DFT results

We ran DFT (PBEsol) on Mn3Ni2AgP3 (Amm2) (-0.8% biaxial strain in the (001) plane) and found that its longest distance from Ag to its first shell of neighbours is 2.850 Å and its strain normal to the (001) plane is 1.078 %. When tetragonal PbSi<sub>9</sub> (#119) is calculated with TPSS (remark: doubtful: it includes the strain energy of another functional's geometry), the energy of formation is 0.2 eV per atom. We ran r2SCAN+D3(BJ) on ReMo₃S₈ (Pmm2) and found that its density of states within about 0.4 eV of the Fermi level is 0.233 states/eV per atom. When TaC (fcc, Fm-3m) is measured, the formation enthalpy is -150.7 kJ/mol (298 K). We ran DFT (PBE) on hexagonal TaC (#194) and found that its energy of formation is -0.5 eV per atom. We ran DFT (PBE) on orthorhombic Mn<sub>2</sub>CoNi (#47) (+0.75% biaxial strain in the (100) plane) (remark: doubtful) and found that its net moment is 0.3 μB per atom. We ran DFT (PBEsol) on tetragonal SrBaZr<sub>2</sub>O<sub>6</sub> (#123) (-0.75% uniaxial strain along [100]) and found that its energy relative to the unstrained cell is 0.865 meV/atom and its uniaxial stress, positive in tension is -2.360 GPa. When hexagonal ordered Sc<sub>0.5</sub>Al<sub>0.5</sub>N (#187) is calculated with PET-MAD-S 1.6+D3(BJ) (machine-learned potential), the volume is 12 Å³ per atom. When rhombohedral BaAl<sub>2</sub>ZrO<sub>6</sub> (#155) is calculated with SevenNet-0+D3(BJ) (machine-learned potential), the volume is 11 Å³ per atom. We ran r2SCAN meta-GGA on rhombohedral NaCuCl<sub>2</sub> (#166) (remark: doubtful) and found that its hole mass (harmonic mean over directions) is 3.772 m_e. When orthorhombic Y<sub>2</sub>Ga<sub>3</sub>N<sub>5</sub> (#71) is calculated with PET-MAD-S 1.6 (machine-learned potential), the energy of formation is -0.8 eV per atom. When orthorhombic GaAl<sub>2</sub>N<sub>3</sub> (#21) is calculated with r2SCAN meta-GGA, the lattice constant a is 4.415 Å, the lattice constant b is 13.24 Å, the lattice constant c is 4.409 Å, the density is 4.270 g/cm³, the mean distance to the nearest neighbour is 1.900 Å and the shortest distance from N to its first shell of neighbours is 1.887 Å. We ran PET-OMat-S (machine-learned potential) on CaZrNi6B (P4mm) and found that its lowest optical phonon at the zone centre (negative if imaginary) is 106.0 cm⁻¹. Experimentally, Ge0.25Si0.75 (diamond-type random alloy, Fd-3m) has a highest zone-centre phonon of 502 cm⁻¹ (film, 300 K, Raman scattering). When rhombohedral ordered Ge<sub>0.25</sub>Si<sub>0.75</sub> (#166) is calculated with DFT-LDA (remark: without LO-TO splitting), the top optical phonon is 526 cm⁻¹. We ran DFT-LDA on orthorhombic ordered In<sub>0.75</sub>Ga<sub>0.25</sub> (#65) (at 1 GPa) (remark: without LO-TO splitting) and found that its top optical phonon is 132 cm⁻¹. We ran DFT (PBEsol) on rhombohedral FeCoSi<sub>4</sub> (#166) (-2.4% biaxial strain in the (0001) plane) and found that its lattice constant a is 3.689 Å, its lattice constant c is 19.05 Å, its density is 5.040 g/cm³, its mean distance to the nearest neighbour is 2.295 Å, its shortest distance from Si to its first shell of neighbours is 2.291 Å and its longest distance from Si to its first shell of neighbours is 2.330 Å. We ran DFT (PBEsol) on cubic HfC (#225) (on the lattice of NbC) (remark: without LO-TO splitting) and found that its top optical phonon is 544 cm⁻¹. We ran r2SCAN meta-GGA on tetragonal Ru<sub>3</sub>Co<sub>2</sub>Ni (#123) and found that its net moment is 1.2 μB per atom. We ran PET-MAD-S 1.6 (machine-learned potential) on cubic Laves phase SrPt<sub>2</sub> (on the lattice of BaPt2) and found that its bulk modulus is 91 GPa. We ran SevenNet-0 (machine-learned potential) on monoclinic Ga<sub>3</sub>PAs<sub>2</sub> (#8) and found that its volume is 23 Å³ per atom. In the lab, Nb2O5 (C2/c) shows a volume of 11.91 Å³/atom (diffraction). When Nb2O5 (I4/mmm) is calculated with DFT (PBEsol), the volume is 19 Å³ per atom. We ran PET-OMat-S (machine-learned potential) on rhombohedral ordered Sn<sub>0.3</sub>Si<sub>0.7</sub> (#160) (remark: without LO-TO splitting) and found that its top optical phonon is 466 cm⁻¹. When tetragonal Hf<sub>4</sub>Ti<sub>3</sub>C<sub>3</sub>N<sub>4</sub> (#107) is calculated with PET-OMat-S (machine-learned potential), the bulk modulus is 247 GPa. When monoclinic Pt<sub>4</sub>SSe<sub>4</sub>Te<sub>3</sub> (#8) (+3.6% biaxial strain in the (001) plane, other dimensions held) is calculated with vdW-DF-cx (remark: doubtful), the density of states within about 0.4 eV of the Fermi level is 0.291 states/eV per atom. When ScCu2AlO4 (P312) is calculated with PW91 (remark: doubtful: it includes the strain energy of another functional's geometry), the energy of formation is -2.2 eV per atom. When tetragonal TaVC<sub>2</sub> (#123) is calculated with DFT (PBEsol), the elastic Debye temperature is 706.3 K. We ran PET-OMat-S (machine-learned potential) on trigonal RbAu<sub>3</sub>AsI (#156) and found that its elastic constant C11 is 13.43 GPa, its elastic constant C12 is 15.43 GPa, its elastic constant C13 is 6.49 GPa, its elastic constant C33 is 8.16 GPa and its elastic constant C44 is -12.43 GPa. In experiments on MnV2O6 (C2/m), a = 9.301, b = 3.532, c = 6.752 Å (powder XRD, on the paper's own axes). When brannerite-type MnV<sub>2</sub>O<sub>6</sub> (#12) (-2% biaxial strain in the (010) plane) is calculated with DFT (PBEsol), the lattice constant a is 9.082 Å, the lattice constant b is 3.542 Å, the lattice constant c is 6.428 Å, the density is 4.435 g/cm³, the mean distance to the nearest neighbour is 1.761 Å and the shortest distance from Mn to its first shell of neighbours is 1.943 Å. When tetragonal Sr<sub>2</sub>AlNbO<sub>6</sub> (#123) (-1% biaxial strain in the (100) plane) is calculated with DFT (PBEsol) (remark: doubtful), the mean electron mass is 0.39 electron masses. When In4P3As (Cm) (+0.5% biaxial strain in the (001) plane) is calculated with r2SCAN meta-GGA, the longest distance from In to its first shell of neighbours is 2.636 Å and the strain normal to the (001) plane is -0.425 %. When trigonal SnTiS<sub>2</sub>Se<sub>2</sub> (#156) (+1% biaxial strain in the (0001) plane) is calculated with DFT-LDA, the energy relative to the unstrained cell is 1.847 meV/atom and the mean in-plane stress, positive in tension is 1.235 GPa. We ran AM05 on orthorhombic NiGe (Pnma) (+1.5% biaxial strain in the (001) plane) and found that its density of states within about 0.2 eV of the Fermi level is 0.299 states/eV per atom. When monoclinic InGaAlN<sub>3</sub> (#9) is calculated with DFT (PBE) (remark: doubtful), the hole mass (harmonic mean over directions) is 0.431 m_e.